compound  symmetry  case  functional  remark  magnetic moment [μB per atom]  experimental value
Li<sub>2</sub>Ni<sub>3</sub>Ba  P6/mmm, #191  keeping the BaNi<sub>3</sub>Zn<sub>2</sub> lattice  HSE12s  -  0.49  -
MnSeF  P3m1, #156  +1.5% [11-20]/[1-100] shear strain  DFT-HSE06  -  1.33  -
SnMn<sub>2</sub>Se<sub>4</sub>  Cmmm, #65  -  TM  -  0.00  -
RuHf<sub>3</sub>CN<sub>3</sub>  Pm-3m, #221  keeping the Hf<sub>3</sub>ZrCN<sub>3</sub> lattice  DFT-r2SCAN  -  0.00  -
FeCuBaYO<sub>5</sub>  P4mm, #99  +1% uniaxial deformation along [001]  DFT-HSE06  not the ground state; doubtful: the run may have ended in a false, metastable or unconverged electronic or spin state  0.56  -
AuCo<sub>3</sub>Ca<sub>2</sub>  R-3m, #166  -  DFT-PBEsol  -  0.60  -
VYOSe<sub>2</sub>  C2/m, #12  -  MS0  -  0.40  -
VWSe<sub>3</sub>Te  P3m1, #156  -  HSE06+D3(BJ)  -  0.18  -
Ga<sub>2</sub>CoNb  P4/mmm, #123  uniaxial strain ∥ [100]: -3%, transverse dimensions constant  DFT-r2SCAN  -  0.14  -
pyrochlore V<sub>2</sub>Lu<sub>2</sub>O<sub>7</sub>  Fd-3m, #227  P = 9 GPa  revTPSS  -  0.18  V2Lu2O7 (Fd-3m): net moment = 0.176 μB/atom (at 5 K, by magnetisation measurements, on a polycrystal)
Co2CrS4  P-42m  -  DFT-HSE06  doubtful  0.57  -
Sc2CoAg  P4/mmm  -  r2SCAN+SOC  doubtful  0.17  -
Al<sub>2</sub>Fe<sub>3</sub>Si  P4/mmm, #123  -  DFT-r2SCAN  -  0.38  -
TbRu2B2  I4/mmm  -1.5% uniaxial strain along [110]  PBEsol+SOC  -  1.21  -
FeO  P42/mmc  on the lattice of CuO  MS-B86bl  -  1.57  -
Cu3Au-type Mn<sub>3</sub>Ge  -  -  mBEEF  -  1.77  Mn3Ge (D0_22, I4/mmm): saturation moment per atom = 0.23 μB (298 K, composition Mn3.4Ge)
LaCo2Al  R-3m  on the lattice of LaPd2Al  AM05+SOC  -  0.38  -
NdOF  P4/nmm, #129  -  DFT-r2SCAN  -  1.00  -
spinel Ni<sub>2</sub>GeO<sub>4</sub>  -  -  optB86b-vdW  -  0.57  -
FeTlB<sub>2</sub>O<sub>6</sub>  R-3, #148  keeping the InFeB<sub>2</sub>O<sub>6</sub> lattice  LDA+U  -  0.50  -
MnPtRhTa  I-4m2, #119  -  optB88-vdW  -  0.00  -
AuO2F6  P-1  at 1 GPa  DFT (LDA)  -  0.11  -
L12 GaFe<sub>3</sub>  -  +4.5% [001]/[110] shear strain  rMS-RPBEl  -  1.78  -
SnZnCo<sub>2</sub>  Fm-3m, #225  under biaxial strain of +1.6% in the (110) plane  DFT-PBEsol  -  0.10  -